Simulation summary

SnSSe (space group No. 156), Te at the Se position (site 2 of 3), 1 in 12
functional: HSE06 hybrid DFT
calculated widest band gap in the vicinity of the Fermi level: 0.846 eV
calculated energy of the lowest unoccupied state relative to the highest occupied state: 0.846 eV
expt.: SnSSe (alloy, P-3m1): band gap 1.59 eV (nanostructure, diffuse reflectance)

hexagonal lithium iodate, neutral missing I atom, 30-atom cell
functional: DFT (PBEsol)
calculated widest band gap in the vicinity of the Fermi level: 1.795 eV
calculated energy of the lowest unoccupied state relative to the highest occupied state: 1.045 eV
expt.: undoped LiIO3 (P63): band gap 4.43 eV (experimental indirect gap at room temperature)